HfZr4N5 (R-3m), +3% uniaxial strain along [0001] by PET-MAD-S 1.6 (machine-learned potential) => energy difference ΔE with respect to the unstrained lattice 8.383 meV/atom, uniaxial tensile stress (negative in compression) 7.564 GPa
Zn3InScO6 (R3m) by r²SCAN => calculated density 5.430 g/cm³, avg. NN distance r$_{NN}$ 1.993 Å, length of lattice vector a 3.390 Å, c 41.65 Å, average of the 6 shortest interatomic distances from the Sc site 2.184 Å
NbWAsP$_3$ (Cm, monoclinic), (001) biaxial strain, ε = +1.2% by GGA-PBEsol => length of lattice vector a 8.896 Å, cell length b 3.260 Å, c 7.509 Å, calculated density 7.819 g/cm³, avg. NN distance r$_{NN}$ 2.453 Å, shortest As nearest-neighbour distance 2.589 Å
epsilon-TaN (P$\bar{6}$2m, hexagonal), (0001) biaxial strain, ε = -2% by LDA => near-Fermi-level density of states (DOS, window half-width ≈ 0.2 eV) 0.090 states/eV per atom, energy difference ΔE with respect to the unstrained lattice 20.65 meV/atom, average in-plane stress (tensile positive) -15.38 GPa
Heusler LiAg2Sn (Fm-3m) by revTPSS => volume per atom 17.5 A^3/atom [lab value: volume = 17.90 Å³/atom (293 K, diffraction)]
MoNb$_2$N$_3$ (P$\bar{3}$m1, trigonal) by r²SCAN => volume per atom 10.5 A^3/atom
In$_2$SeS (P$\bar{6}$m2, hexagonal) by GW (G0W0 from PBE) => calculated band gap 1.14 eV
W$_4$SSe$_7$ (P3m1, trigonal), uniaxially strained by +3.6% along [1$\bar{1}$00], zero transverse strain by PBE+D3(BJ) => calculated band gap 0.59 eV
SiC2 (P-3m1) by GGA-PBEsol => length of lattice vector a 2.913 Å, c 7.421 Å, calculated density 3.172 g/cm³, avg. NN distance r$_{NN}$ 1.632 Å
Ba$_2$SrTi$_3$O$_9$ (Pm, monoclinic), (001) biaxial strain, ε = -1.6% by PET-MAD-S 1.6 (machine-learned potential) => energy difference ΔE with respect to the unstrained lattice 4.261 meV/atom, average in-plane stress (tensile positive) -3.500 GPa
wurtzite AlN (P6$_3$mc, hexagonal), (10$\bar{1}$0) biaxial strain, ε = -0.8% by HSEsol => calculated minimum direct energy gap 5.386 eV [lab value: unstrained AlN (adamantine, P63mc): band gap = 6.2 eV (300 K)]
LiH (Fm-3m), +0.8% uniaxial strain along [111] by GGA-PBEsol => volume per atom 7.9 A^3/atom [lab value: unstrained LiH (Fm-3m): volume = 8.16 Å³/atom (diffraction)]
WTaS$_3$Se (P3m1, trigonal) by LDA => volume per atom 18.2 A^3/atom
zinc-blende AlP (F-43m) by GGA-PBEsol => mean clamped-ion dielectric constant 8.332, static refractive index n(0) averaged over directions 2.887, refractive index difference n$_e$ − n$_o$ 0.000 [lab value: electronic permittivity = 7.5 (zinc-blende), refractive index = 3 (zincblende, 298 K)]
zinc-blende CdS (F-43m) by PBE+D3 => volume per atom 25.0 A^3/atom [lab value: volume = 24.81 Å³/atom (diffraction)]
RbCuMnS$_2$ (I$\bar{4}$m2, tetragonal), (001) biaxial strain, ε = -4.5% by GGA-PBE => perpendicular strain ε$_⊥$ along the (001) normal 3.355 %
Si5GeN8 (Pm), +2% biaxial strain in the (001) plane by GGA-PBE => calculated band gap 3.61 eV
Ta2MoCN2 (Amm2), +2.4% shear deformation between [001] and [100] by PET-OMAD-S (machine-learned potential) => energy difference ΔE with respect to the unstrained lattice 3.517 meV/atom, shear stress component 4.162 GPa
Ti$_2$CrB$_2$ (P4/mbm, tetragonal) by PET-OMat-S (machine-learned potential) => volume per atom 10.7 A^3/atom
KLaCrO$_4$ (I4mm, tetragonal) by MACE-MPA-0 (machine-learned potential) => isotropic shear modulus μ (Hill approximation) 33.56 GPa, polycrystalline Young's modulus (Hill) 90.08 GPa, elastic constant C$_{11}$ 158.1 GPa, elastic constant C$_{12}$ 53.39 GPa, elastic constant C$_{13}$ 75.43 GPa, elastic constant C$_{33}$ 131.5 GPa
FeNi (R-3m) by EAM (force field) => volume per atom 11.2 A^3/atom [lab value: FeNi (P4/mmm): volume = 11.49 Å³/atom (diffraction)]
Ag4Ga4SSe7 (Pm), on the lattice of In4Ga4SSe7 by rev-vdW-DF2 => avg. NN distance r$_{NN}$ 2.438 Å, average of the 4 shortest interatomic distances from the Ag site 2.661 Å
Li$_2$CaMn$_3$O$_8$ (R$\bar{3}$m, rhombohedral) by RPBE => magnetic moment 0.64 μB/atom
cubic RbNiF$_3$ (Pm$\bar{3}$m, cubic) by MS2 => magnetic moment 0.00 μB/atom [lab value: RbNiF3 (6H, P63/mmc): saturation moment per atom = 0.152 μB]
Mo3ReS6Se2 (P-6m2), +1.5% strain along the [1-100] axis, no transverse cell relaxation by PBE+D3(BJ) => magnetic moment 0.04 μB/atom
Au3Cd2 (C2/m) by GGA-PBEsol => shortest Cd nearest-neighbour distance 2.877 Å, maximum first-shell bond length around cadmium 3.026 Å
SnHfSi$_2$O$_8$ (Cm, monoclinic) by r²SCAN => harmonic average of the effective mass of holes over crystal directions 2.120 m₀, ΔE relative to the Pm ordered structure (22% unlike pairs) -6.960 meV/atom
trigonal Ti$_2$C (R$\bar{3}$m, rhombohedral) by GGA-PBE (remark: without LO-TO splitting) => highest-frequency Γ mode without LO–TO splitting 632 1/cm
Pb$_3$Si$_5$ (C222, orthorhombic) by r²SCAN => near-Fermi-level density of states (DOS, window half-width ≈ 0.2 eV) 0.436 states/eV per atom
GaSc$_4$Al$_2$N$_7$ (I4mm, tetragonal), (110) biaxial strain, ε = +2.25% by GGA-PBE => length of lattice vector a 3.142 Å, c 30.86 Å, calculated density 4.381 g/cm³, avg. NN distance r$_{NN}$ 2.107 Å, shortest N nearest-neighbour distance 1.998 Å, maximum first-shell bond length around nitrogen 2.440 Å
CrMoN$_2$ (P$\bar{3}$m1, trigonal), (0001) biaxial strain, ε = +1% by MACE-MPA-0 (machine-learned potential) => volume per atom 9.4 A^3/atom
C54-TiSi$_2$, +3% axial strain in the [001] direction by GGA-PBE => length of lattice vector a 4.773 Å, cell length b 8.254 Å, c 8.814 Å, calculated density 3.980 g/cm³, avg. NN distance r$_{NN}$ 2.589 Å, shortest Si nearest-neighbour distance 2.579 Å [lab value: TiSi2 (Fddd): a = 4.8, b = 8.268, c = 8.552 Å (diffraction, on the paper's own axes); unstrained TiSi2 (orthorhombic, Fddd): density = 4.13 g/cm³ (X-ray density)]